Simulation summary

TaNbMo2 in P4/mmm
functional: DFT-PBEsol
calculated band gap Eg: 0.00 eV

Sr2MnZnO2S2 in Cm
functional: r2SCANh
cell volume per atom: 19.5 Å3/atom

Ti2HfCN2 in Imm2, constrained to the Ti2NbCN2 lattice
functional: DFT-PBEsol
density of states within about 0.2 eV of the Fermi energy: 0.341 states/eV per atom
direction-averaged Drude plasma frequency: 6.456 eV
direction-averaged ρλ: 8.182 10⁻¹⁶ Ω m²

L12 VNi3 in Pm-3m
functional: SevenNet-l3i5 (machine-learned potential)
cell volume per atom: 11.2 Å3/atom
expt.: VNi3 (I4/mmm): volume 11.14 Å³/atom (diffraction)